| crystal | symmetry | system | theory | remark | result | measured |
|---|---|---|---|---|---|---|
| orthorhombic Li₂MnCl₄ | Fmmm, orthorhombic | +3% biaxial strain in the (001) plane, other dimensions held | MACE-MPA-0 (machine-learned potential) | - | ΔE vs. the undeformed cell 8.287 meV per atom; half-trace of the in-plane stress tensor (compression negative) 1.938 GPa | - |
| monoclinic ScNbVMo | Pm, monoclinic | +2.25% uniaxial strain along [100], other dimensions held | PW91 | - | density of states within about 0.2 eV of the Fermi energy 1.339 states/eV per atom; avg. Fermi velocity v_F 2.702 10⁵ m/s | - |
| trigonal Au₃Cu₅Sb₈ | P3̄m1, trigonal | - | SevenNet-0 (machine-learned potential) | - | elastic tensor component C44 11.48 GPa; Hill-averaged Poisson ratio 0.431; longitudinal sound speed in the polycrystalline material 3.269 km s⁻¹; aggregate shear-wave velocity V_S 1.138 km s⁻¹; Debye characteristic temperature from elastic data 139.0 K | - |
| AuCu5Sn6 | P-3m1 | - | SevenNet-l3i5 (machine-learned potential) | - | compression modulus 74 GPa | - |
| tetragonal Sr₂NbTiO₆ | P4/mmm, tetragonal | - | optB88-vdW | - | atomic volume 12.8 Å^3/atom | - |
| monoclinic RbGeBrI₂ | Cm, monoclinic | +1.2% uniaxial strain along [001] | PBE | - | direction-averaged hole mass m_h (harmonic mean) 0.344 m_0; ΔE vs. the undeformed cell 0.209 meV per atom; uniaxial stress σ (positive in tension) 0.123 GPa | - |
| Ba3SnO4 | - | sheet | PBE+rVV10L | doubtful | E_vac − E_VBM 3.12 eV | - |
| monoclinic Si₈CGe₇ | C2, monoclinic | +1.5% biaxial strain in the (001) plane, other dimensions held | HSE06@PBE | - | computed band gap 0.90 eV | - |
| rock-salt sodium fluoride | Fm3̄m, cubic | at 6 GPa | r²SCAN+rVV10 | - | computed E_g (direct) 7.920 eV | NaF (Fm-3m) at ambient pressure: band gap = 11.5 eV |
| hexagonal WMoSe₂Te₂ | P6̄m2, hexagonal | - | rev-vdW-DF2 | - | direction-averaged hole mass m_h (harmonic mean) 0.627 m_0; Voigt–Reuss–Hill shear modulus 35.01 GPa; E_Hill 83.67 GPa; elastic tensor component C11 157.3 GPa; elastic tensor component C12 32.46 GPa | - |
| orthorhombic FePtNi₂ | Pmmm, orthorhombic | - | AM05 | - | density of states within about 0.2 eV of the Fermi energy 1.053 states/eV per atom; avg. Fermi velocity v_F 2.705 10⁵ m/s; spin polarisation near the Fermi level -52.60 %; maximum spin magnetic moment on a single atom 2.807 μ_B | - |
| SrMnPbO4 | P212121 | - | PBE+U | - | enthalpy of formation -2.08 eV/atom | - |
| trigonal MgZn₅O₆ | P3m1, trigonal | -3% uniaxial strain along [1-100] | PBEsol | - | cell parameter a 3.186 Å; length of lattice vector c 15.71 Å; volumetric mass density 5.263 g/cc; ⟨d_NN⟩ 1.967 Å; d_min(O–first shell) 1.952 Å; distance from O to its farthest first-shell neighbor 1.978 Å | - |
| cubic niobium iron antimonide (NbFeSb) | F4̄3m, cubic | - | WC | - | compression modulus 182 GPa | - |
| monoclinic Pb₅Si₃C₄ | Pm, monoclinic | - | PBE+rVV10L | doubtful: it includes the strain energy of another functional's geometry | enthalpy of formation 0.86 eV/atom | - |
| hexagonal CaTiCo₁₀ | P6/mmm, hexagonal | -4.5% biaxial strain in the (0001) plane | PBE | doubtful | magnetization M 1.11 μB/atom | - |
| indium monoselenide (InSe) | - | two-dimensional structure, +2.4% uniaxial strain in its plane, at right angles to a shortest lattice vector | PBE0@PBE | - | E_vac − E_VBM 6.71 eV | - |
| La2MnN2Cl2 | I4/mmm | - | MACE-MPA-0 (machine-learned potential) | doubtful: it relaxed to a cell whose proportions differ from the given one's by over 8%; without LO-TO splitting | maximum zone-center phonon frequency (no LO-TO splitting) 528 cm⁻¹ | - |
| ZrCl4 | P2/c | - | PBE+D3(BJ) | - | d_min(Zr–first shell) 2.325 Å; distance from Zr to its farthest first-shell neighbor 2.678 Å | - |
| hafnium nitride bromide (HfNBr) | - | two-dimensional structure | MS2 | - | E_vac − E_VBM 6.36 eV | - |
| GeSi3 | P3m1 | -1.5% biaxial strain in the (0001) plane | r2SCAN | doubtful | m_e* 0.24 m_0 | - |
| rhombohedral SrHf₃O₆ | R32, rhombohedral | - | TPSS | - | atomic volume 13.0 Å^3/atom | - |
| monoclinic HfWO₅ | Pm, monoclinic | - | PBE | - | atomic volume 14.0 Å^3/atom | - |
| tetragonal NaBiF₂Br₂ | P4mm, tetragonal | +2% biaxial strain in the (001) plane | PBEsol | - | atomic volume 19.6 Å^3/atom | - |
| NaLi3H8N4 | C2 | - | PBEsol | - | m_e* 0.52 m_0 | - |
| TiSnS4 | - | sheet, -1.5% uniaxial strain along a shortest lattice vector | MACE-MPA-0 (machine-learned potential) | - | ΔE vs. the undeformed cell 1.902 meV per atom; σ_2D (uniaxial, tensile positive) -1.091 N/m | - |
| trigonal Sn₃ZrSe₈ | P3̄m1, trigonal | - | MACE-MPA-0+D3(BJ) (machine-learned potential) | - | elastic tensor component C44 8.31 GPa; Hill-averaged Poisson ratio 0.224 | - |
| MnGe4Se2Te3 | I4mm | - | PET-OMat-S (machine-learned potential) | without LO-TO splitting | maximum zone-center phonon frequency (no LO-TO splitting) 180 cm⁻¹ | - |
| MgCdGe2O6 | R3 | - | LDA | - | enthalpy of formation -2.12 eV/atom | - |
| Sr | Im-3m | - | PBE | - | density of states within about 0.2 eV of the Fermi energy 1.142 states/eV per atom | - |
| tetragonal Ca₂AlTaO₆ | I4/m, tetragonal | - | LDA | - | atomic volume 10.8 Å^3/atom | - |
| trigonal Ge₂ScInS₅ | P3m1, trigonal | - | rVV10 | - | enthalpy of formation -0.89 eV/atom | - |